DFT results

r²SCAN run on hexagonal ZnPdLa [P-62m] finished: density = 7.89 g/cm³, energy above competing phases = 12 meV/atom, cohesive energy = 3.88 eV/atom, states at Fermi level = 0.66 per eV per atom
GGA-PBE run on Re2P [Pnma] finished: shear modulus = 185 GPa, Young's modulus = 460 GPa
r²SCAN run on rhombohedral BiAg3S3 [R3c] finished: bulk modulus = 32 GPa
r²SCAN run on rhombohedral NaClF2 [R-3m] finished: magnetic moment = 0.00 μB/atom
GGA-PBE run on nevskite (BiSe) [P-3m1] finished: volume = 32.1 Å³/atom [lab value: BiSe (Fm-3m): volume 26.87 Å³/atom (diffraction)]
r2SCAN+rVV10 run on tetragonal MoOCl4 [I4] finished: magnetic moment = 0.00 μB/atom
r²SCAN run on NbCo4Be2Si2 [P4/nmm] finished: volume = 10.5 Å³/atom
HSE run on tetragonal GaCuI4 [P-42c] finished: computed least direct gap = 2.73 eV
r2SCAN+U run on monoclinic Mo3Fe2O12 [Pm] finished: formation energy = -1.82 eV/atom [lab value: Mo3Fe2O12 (P21/c): formation enthalpy -702 kcal/mol (298 K)]
r2SCAN+rVV10 run on monoclinic InSiSe3 [C2/m] finished: magnetic moment = 0.00 μB/atom
r2SCAN+rVV10 run on monoclinic SnHfF6 [C2/m] finished: volume = 15.0 Å³/atom
HSE run on tetragonal HfCsO2F [P4/mmm] finished: volume = 15.5 Å³/atom